DFT results

| Crystal | Symmetry | Case | experiment | Theory | Remark | Result |
|---|---|---|---|---|---|---|
| Br2Cl4K2Mn | I4/mmm | under biaxial strain of +2.4% in the (001) plane | - | HSE06 | - | largest local spin magnetic moment μ_spin 3.328 μB; total energy per atom referenced to zero strain 1.825 meV/atom; average in-plane normal stress (+ tensile, − compressive) 0.391 GPa |
| CsLiMnTe2 | I-4m2 | +0.8% biaxial strain in the (001) plane | - | r²SCAN | not the ground state | largest local spin magnetic moment μ_spin 4.561 μB; total energy per atom referenced to zero strain 0.554 meV/atom; average in-plane normal stress (+ tensile, − compressive) 0.332 GPa |
| orthorhombic copper metagermanate | - | under biaxial strain of +0.5% in the (001) plane | - | r2SCAN+D3(BJ) | not the ground state | largest local spin magnetic moment μ_spin 0.713 μB; total energy per atom referenced to zero strain 0.337 meV/atom; average in-plane normal stress (+ tensile, − compressive) 0.917 GPa |
| Cl2CuO2Sn2 | C2/m | - | - | HISS | - | largest local spin magnetic moment μ_spin 0.768 μB |
| CdHg2MnS4 | Cm | - | - | r2SCAN+rVV10 | not the ground state | largest local spin magnetic moment μ_spin 4.409 μB |
| CrF6Sb | R-3 | [1-100]–[0001] shear strain: +3% | - | r2SCAN+rVV10 | - | largest local spin magnetic moment μ_spin 2.565 μB |
| monoclinic nickel tungsten oxide | - | under biaxial strain of +2% in the (001) plane | NiWO4 (P2/c): ordered moment = 2.25 μB (for Ni, by neutron diffraction, on a single crystal) | HSE06 | not the ground state | largest local spin magnetic moment μ_spin 1.765 μB; total energy per atom referenced to zero strain 7.191 meV/atom; average in-plane normal stress (+ tensile, − compressive) 5.250 GPa |
| Cu2SnSiO6 | Pmm2 | +0.75% shear strain between [100] and [010] | - | SCAN | not the ground state | largest local spin magnetic moment μ_spin 0.706 μB |
| CuMnO6Sr4 | C2/m | - | - | r2SCAN+rVV10 | - | largest local spin magnetic moment μ_spin 2.868 μB |
| SrCuO6I | P312 | +1.5% uniaxial strain along [1-100] | - | HSE06 | - | largest local spin magnetic moment μ_spin 1.092 μB |
| CeNaSe2 | R-3m | - | - | LDA | - | largest local spin magnetic moment μ_spin 0.850 μB |
| Br6FeIn | P-1 | - | - | r²SCAN | doubtful: the result may have an error that comes from the set-up or the analysis | largest local spin magnetic moment μ_spin 3.937 μB |
| BrF5MnRb2 | I4mm | - | - | PBEsol | - | largest local spin magnetic moment μ_spin 2.521 μB |
| Ba2V3O9 | P21 | +0.75% uniaxial strain along [001] | - | PBEsol | - | largest local spin magnetic moment μ_spin 0.714 μB; total energy per atom referenced to zero strain 0.225 meV/atom; applied uniaxial stress (σ > 0 for tension) 0.662 GPa |
| FeLa2NaO6 | R-3 | - | - | HSE06 | - | largest local spin magnetic moment μ_spin 2.750 μB |
| dichromium trisulfide | R-3c | - | Cr2S3 (β, R-3): ordered moment = 1.72 μB (for Cr, 4.2 K, Cr I site) | LC-ωPBE | - | largest local spin magnetic moment μ_spin 2.952 μB |